Computed values

| Crystal | Space group | System | Method | Volume [Å^3/atom] | experiment |
|---|---|---|---|---|---|
| Zn3WN4 | Pmn21 | - | DFT (r2SCAN) | 12 | - |
| potassium barium tantalum oxide K2Ba2Ta3O10 | I4/mmm | - | DFT (r2SCAN) | 14 | - |
| AsS2 | Pm | - | r2SCAN+rVV10 | 24 | - |
| CsLu2In3 | I4/mmm | no spin | DFT (PBE) | 38 | - |
| beryllium gallium aluminum iodide Be3Ga7AlI16 | P1 | - | DFT (r2SCAN) | 38 | - |
| Mg2GaSbO6 | R3 | - | r2SCAN+rVV10 | 10 | - |
| magnesium chloride (MgCl2) | I-42d | - | DFT (r2SCAN) | 29 | MgCl2 (P-3m1): volume 22.68 Å³/atom (diffraction) |
| tungsten iron phosphide WFeP | Pnma | - | DFT (r2SCAN) | 12 | - |
| Y5In3 | P63/mcm | no spin | DFT (r2SCAN) | 29 | - |
| barium rhenium ruthenium phosphide BaReRuP2 | I-4m2 | - | DFT (PBE) | 20 | - |
| ThCr2Si2-type SmCo2P2 | - | - | DFT (r2SCAN) | 14 | - |
| intermetallic OsAl12 | Im-3 | - | DFT (r2SCAN) | 16 | - |
| barium thorium arsenide Ba2ThAs2 | P-3m1 | - | DFT (PBEsol) | 38 | - |
| Hf2N2ICl | P21/m | - | r2SCAN+D4 | 20 | - |
| LuCo2B2C | I4/mmm | NM calculation | DFT (r2SCAN) | 10 | - |
| thorium uranium selenide ThUSe2 | P4/mmm | - | DFT (r2SCAN) | 26 | - |